Computed values

| compound | space group | system | functional | remark | result | lab value |
|---|---|---|---|---|---|---|
| Sb2Se3 | C2/m | - | PBE+D3(BJ) | - | average volume per atom 26.1 Å3/atom | Sb2Se3 (Pnma): volume 27.09 Å³/atom (diffraction) |
| Co2NiPt | I4/mmm | - | PBEsol | - | ΔH_f -0.05 eV per atom | - |
| fcc Co | - | - | PBE | - | c12 170.2 GPa; c44 142.7 GPa; largest local spin magnetic moment μ_spin 1.683 μ_B; Poisson's ratio (Voigt–Reuss–Hill average) 0.292; polycrystalline longitudinal sound velocity 6.212 km/s; transverse elastic wave velocity in the polycrystal 3.364 km/s | C12 160 GPa (298 K), C44 92 GPa (298 K), Poisson's ratio 0.337 (β (fcc), 298 K); Co (P63/mmc): longitudinal speed of sound 5.73 km/s (polycrystal), transverse speed of sound 3000 m/s; Co (cubic close-packed (fcc), nanocrystalline, Fm-3m): ordered moment 1.8 μB (film, 21.6 nm, for Co, 300 K, SQUID magnetometry) |
| MnCoSn2 | Fm-3m, cubic | under biaxial strain of -0.8% in the (111) plane | LAK | not the ground state | net magnetization 1.16 Bohr magnetons per atom | - |